DFT results

Q: What does HISS give for hexagonal Gd$_{2}$O$_{3}$ (#164) (-2.4% biaxial strain in the (10-10) plane)?
A: The calculated band gap is 6.01 eV.
As measured, unstrained Gd2O3 (Ia-3) has a band gap of 5.5 eV.

Q: What does HSE give for IrCo$_{3}$GeSi$_{3}$ (#146)?
A: The calculated band gap is 0.00 eV.

Task: estimate the rVV10 result for ordered AuBr$_{0.5}$I$_{0.5}$ (#113) (-1% uniaxial strain along [110]).
Answer: calculated band gap 1.25 eV

Task: estimate the BLYP+D3(BJ) result for LiN$_{3}$ (#166).
Answer: calculated band gap 3.24 eV

Task: estimate the r²SCAN result for Li$_{2}$RbPSe$_{4}$ (#121).
Answer: calculated band gap 1.91 eV

Task: estimate the TASK result for Na2Ga2OSe3 (C2) (-0.5% uniaxial strain along [010]).
Answer: calculated band gap 3.45 eV

Task: estimate the DD-RSH-CAM result for Li$_{3}$TaTe$_{4}$ (#215).
Answer: calculated band gap 3.30 eV

Task: estimate the r2SCAN50 result for Rb$_{2}$ThAu$_{2}$Te$_{4}$ (#12).
Answer: calculated band gap 3.32 eV

Q: What does DFT-LDA give for BaSr$_{5}$Si$_{2}$O$_{10}$ (#42)?
A: The calculated band gap is 3.48 eV.

Q: What does HSE06@PBE give for GaAl$_{2}$PAs$_{2}$ (#119)?
A: The calculated band gap is 2.05 eV.

Q: What does revM06 give for SrLaPSe (#160) (+1.6% biaxial strain in the (0001) plane)?
A: The calculated band gap is 3.00 eV.

Task: estimate the HSE06+D3(BJ) result for Bi$_{2}$Cl$_{2}$I$_{3}$Br (#1).
Answer: calculated band gap 2.97 eV

Q: What does optPBE-vdW give for Hg$_{2}$Zn$_{2}$Se$_{3}$Te (#8) (on the lattice of Cd2Zn2Se3Te)?
A: The calculated band gap is 0.00 eV.

Task: estimate the GGA-PBEsol result for Sr$_{3}$TiAl$_{2}$O$_{9}$ (#164) (+1% biaxial strain in the (0001) plane).
Answer: calculated band gap 0.00 eV

Q: What does HISS give for In$_{2}$GaAsSb$_{2}$ (#115) (at 2 GPa)?
A: The calculated band gap is 0.77 eV.

Q: What does rVV10 give for Zr$_{2}$AgCu (#99) (on the lattice of Ti2AgCu)?
A: The calculated band gap is 0.00 eV.

Q: What does HSE give for BaIn$_{2}$O$_{4}$ (#227) (at 1.5 GPa)?
A: The calculated band gap is 3.13 eV.
When BaIn2O4 (monoclinic, P21/c) at ambient pressure is measured, the band gap is 2.8 eV (powder, diffuse reflectance).

Task: estimate the HSE result for NaSrAlH6 (F-43m) (+1.5% shear strain between [001] and [110]).
Answer: calculated band gap 3.62 eV

Task: estimate the HSE result for ordered Ge$_{0.125}$Si$_{0.875}$ (#156) (-0.5% biaxial strain in the (10-10) plane).
Answer: calculated band gap 0.89 eV

Task: estimate the HSE result for Sr$_{2}$ZnSi (#38).
Answer: calculated band gap 0.00 eV

Q: What does rMS-RPBEl give for ordered Sn$_{0.6}$Si$_{0.4}$ (#44) (-1% uniaxial strain along [010])?
A: The calculated band gap is 0.00 eV.

Task: estimate the GGA-PBEsol result for WMo$_{2}$C$_{3}$ (#38).
Answer: calculated band gap 0.00 eV

Task: estimate the DFT-LDA result for Na$_{3}$Ag$_{3}$Sb$_{2}$ (#166) (+2% uniaxial strain along [0001], other dimensions held) (remark: doubtful: the gap is so narrow that the bands may be crossed or inverted).
Answer: calculated band gap 0.05 eV

Task: estimate the r2SCANh result for elpasolite K2LiScF6 (Fm-3m).
Answer: calculated band gap 8.84 eV